DFT results

## Tm4Ni2InGe4 [C2/m]
DFT (PBE) results
formation energy: -0.77 eV per atom

## rock-salt NaCl [Fm-3m]
PET-OMAD-S (machine-learned potential) results
formation energy: -1.83 eV per atom
expt.: formation enthalpy -411 kJ/mol (298 K, thermochemical table)

## TiTaCAl [R3m]
RPBE results
remark: doubtful: it includes the strain energy of another functional's geometry
formation energy: -0.61 eV per atom

## Ni3Cu3Sn2 [Pm]
WC results
remark: doubtful: it includes the strain energy of another functional's geometry
formation energy: -0.12 eV per atom

## TaNbCN [P3m1]
optB86b-vdW results
formation energy: -0.43 eV per atom

## ordered GaTe0.5Se0.5 [P4/mbm]
DFT (PBE) results
formation energy: -0.34 eV per atom

## Al2Ta [P6/mmm]
r2SCAN meta-GGA results
remark: doubtful: it includes the strain energy of another functional's geometry
formation energy: -0.17 eV per atom

## Zr3Cu4Pb2 [P-62m]
SevenNet-0 (machine-learned potential) results
formation energy: -0.06 eV per atom

## B3NAsSb [P3m1]
PET-OMat-S (machine-learned potential) results
formation energy: 0.50 eV per atom

## Mn8RuZn7Bi8 [Fm-3m]
DFT (PBE) results
formation energy: 0.16 eV per atom

## BaMoS3 [P6_3/mmc]
DFT (PBEsol) results
formation energy: -1.25 eV per atom

## ScOBiS2 [P4/nmm]
MACE-MPA-0+D3(BJ) (machine-learned potential) results
formation energy: -1.73 eV per atom

## AuBiAsBr [R3m]
PET-OMAD-S+D3(BJ) (machine-learned potential) results
formation energy: 0.05 eV per atom

## Na3Co2O4 [Cmcm]
PBE+U results
formation energy: -1.50 eV per atom

## RhNi2Zn2C2 [Pbam]
DFT (PBE) results
formation energy: 0.42 eV per atom

## Fe3AlSi [Pm-3m]
DFT (PBE) results
remark: doubtful: it includes the strain energy of another functional's geometry
formation energy: 0.51 eV per atom